As measured, ZnS (P63mc) has a volume of 19.81 Å³/atom (diffraction). wurtzite ZnS [P63mc] was studied in PBEsol+D3, where its average volume per atom equals 18.7 A^3/atom.